r2SCAN run on tetragonal InAuMg (P4_2/mmc) finished: volume = 22.4 Å³ per atom
r2SCAN run on orthorhombic Fe2K2RbS4 (Cmcm) finished: volume = 26.3 Å³ per atom
r²SCAN+rVV10 run on rhombohedral Li3SbS3 (R3c) finished: volume = 19.5 Å³ per atom
r2SCAN run on monoclinic Ti2LuSe4 (C2/m) finished: volume = 22.5 Å³ per atom
r2SCAN run on half-Heusler PtMnSb finished: volume = 20.0 Å³ per atom [lab value: volume = 19.81 Å³/atom (diffraction)]
r²SCAN+rVV10 run on cubic BiYRa2O6 (Fm-3m) finished: volume = 16.2 Å³ per atom
r2SCAN run on rhombohedral UB2N (R-3m) finished: volume = 11.0 Å³ per atom
r2SCAN run on tetragonal Ni9H (I-4m2) finished: volume = 9.8 Å³ per atom
HSE06 run on orthorhombic TaCuK2Se4 (Fddd) finished: volume = 30.3 Å³ per atom [lab value: volume = 28.92 Å³/atom (293 K, diffraction)]
r2SCAN run on orthorhombic AlBaF5 (Cmcm) finished: volume = 14.6 Å³ per atom [lab value: AlBaF5 (P212121): volume = 13.55 Å³/atom (diffraction)]
r2SCAN run on cubic ZnNiFeV (F-43m) finished: volume = 11.8 Å³ per atom
r²SCAN+rVV10 run on trigonal Sc2CI2 (P-3m1) finished: volume = 23.1 Å³ per atom
r²SCAN+U run on Cs2FeO(AsO4) (Ama2) finished: volume = 21.6 Å³ per atom
r²SCAN+rVV10 run on trigonal CdY2Li2Te5 (P3m1) finished: volume = 29.7 Å³ per atom
r²SCAN+U+rVV10 run on orthorhombic BaMnO4B (Pnma) finished: volume = 12.6 Å³ per atom
HSE06 run on orthorhombic HgRb2F4 (Amm2) finished: volume = 19.6 Å³ per atom
optB86b-vdW run on orthorhombic AgCuTi2 (Pmma) finished: volume = 15.7 Å³ per atom
PBE run on monoclinic Sn2O3 (C2/m) finished: volume = 20.0 Å³ per atom
HSE06+D3 run on tetragonal Ga2ZnSiAs4 (I-42m) finished: volume = 21.4 Å³ per atom
r²SCAN+rVV10 run on orthorhombic V2NbKO8 (Cmcm) finished: volume = 13.3 Å³ per atom
r²SCAN+rVV10 run on monoclinic VOF3 (P2_1/c) finished: volume = 12.7 Å³ per atom [lab value: volume = 13.02 Å³/atom (183 K, diffraction)]
r²SCAN+rVV10 run on tetragonal CrCsBr2Cl (P4/mmm) finished: volume = 28.0 Å³ per atom
r²SCAN+rVV10 run on rhombohedral IrLa2I2 (R-3m) finished: volume = 34.5 Å³ per atom
r2SCAN run on tetragonal BeFe (P4/mmm) finished: volume = 9.6 Å³ per atom